{"compound": "Zn2In2S5", "space_group": "R3m, #160", "experiment": "volume = 22.00 Å³/atom (diffraction)", "method": "revPBE+D3", "cell volume per atom [Å3/atom]": 22}
{"compound": "NiO", "space_group": "Fm-3m, #225", "experiment": "volume = 9.12 Å³/atom (diffraction)", "method": "PET-OMATPES (a learned potential that was trained on r2SCAN), at its own relaxed structure and not DFT's", "cell volume per atom [Å3/atom]": 9}
{"compound": "Ti3O5(OH)2", "space_group": "C2/m, #12", "experiment": "volume = 11.31 Å³/atom (300 K, diffraction)", "method": "r2SCAN0", "cell volume per atom [Å3/atom]": 11}
{"compound": "La3CuO2S3", "space_group": "Pnma, #62", "experiment": "volume = 19.20 Å³/atom (diffraction)", "method": "vdW-DF-cx", "cell volume per atom [Å3/atom]": 19}
{"compound": "Er3Al5O12", "space_group": "Ia-3d, #230", "experiment": "volume = 10.75 Å³/atom (295 K, diffraction)", "method": "HSE06", "cell volume per atom [Å3/atom]": 11}
{"compound": "A15 Ti3Au", "experiment": "volume = 16.54 Å³/atom (diffraction)", "method": "r2SCAN", "cell volume per atom [Å3/atom]": 16}
{"compound": "cubic CsPbCl3", "experiment": "volume = 35.22 Å³/atom (diffraction)", "method": "r2SCANh", "cell volume per atom [Å3/atom]": 37}
{"compound": "Na3MoO4Cl", "space_group": "P4/nmm, #129", "experiment": "volume = 16.66 Å³/atom (296 K, diffraction)", "method": "LDA", "cell volume per atom [Å3/atom]": 15}
{"compound": "defect chalcopyrite HgGa2S4", "space_group": "I-4", "experiment": "volume = 22.21 Å³/atom (diffraction)", "method": "optB88-vdW", "cell volume per atom [Å3/atom]": 23}
{"compound": "β-SrCN2", "space_group": "R-3m, #166", "experiment": "volume = 17.12 Å³/atom (293 K, diffraction)", "method": "PBEsol", "cell volume per atom [Å3/atom]": 17}
{"compound": "mixed-valence perovskite CsAuCl3", "experiment": "volume = 30.49 Å³/atom (diffraction)", "method": "r2SCAN0", "cell volume per atom [Å3/atom]": 31}
{"compound": "Pt2B", "space_group": "P63/mmc, #194", "method": "r2SCAN+rVV10", "cell volume per atom [Å3/atom]": 13}
{"compound": "L12 TiRh3", "experiment": "volume = 13.96 Å³/atom (diffraction)", "method": "revPBE+D3", "cell volume per atom [Å3/atom]": 14}
{"compound": "cubic diamond (C)", "experiment": "volume = 5.67 Å³/atom (323 K, diffraction)", "method": "OFR2", "cell volume per atom [Å3/atom]": 6}
{"compound": "rock-salt LaTe", "space_group": "Fm-3m", "experiment": "volume = 33.22 Å³/atom (diffraction)", "method": "vdW-DF2", "cell volume per atom [Å3/atom]": 37}
{"compound": "ordered chalcopyrite ZnSnP2", "method": "PBE0", "cell volume per atom [Å3/atom]": 23}
{"compound": "PbVO2(SeO3)F", "space_group": "Pbca", "experiment": "volume = 14.46 Å³/atom (293 K, diffraction)", "method": "HSE06", "cell volume per atom [Å3/atom]": 15}
{"compound": "Heusler Ni2MnSn", "space_group": "Fm-3m", "experiment": "volume = 13.91 Å³/atom (diffraction)", "method": "rVV10", "cell volume per atom [Å3/atom]": 14}
{"compound": "CsBi3Se5", "space_group": "Pnma, #62", "experiment": "volume = 32.86 Å³/atom (293 K, diffraction)", "method": "HSE06+D3", "cell volume per atom [Å3/atom]": 31}
{"compound": "hcp Hf", "space_group": "P63/mmc, #194", "experiment": "volume = 22.38 Å³/atom (diffraction)", "method": "r2SCAN+D3", "cell volume per atom [Å3/atom]": 22}
{"compound": "orthorhombic Cr7C3", "experiment": "volume = 9.63 Å³/atom (diffraction)", "method": "r2SCAN+D3", "cell volume per atom [Å3/atom]": 9}
{"compound": "NdB4", "space_group": "P4/mbm, #127", "experiment": "volume = 10.56 Å³/atom (diffraction)", "method": "BEEF-vdW", "cell volume per atom [Å3/atom]": 11}
{"compound": "Pb4FeSb6S14", "space_group": "P21/c", "experiment": "volume = 23.81 Å³/atom (diffraction)", "method": "HSEsol", "cell volume per atom [Å3/atom]": 24}
{"compound": "AlB2-type VB2", "space_group": "P6/mmm", "experiment": "volume = 7.93 Å³/atom (295 K, diffraction)", "method": "HSE06+D3", "cell volume per atom [Å3/atom]": 7}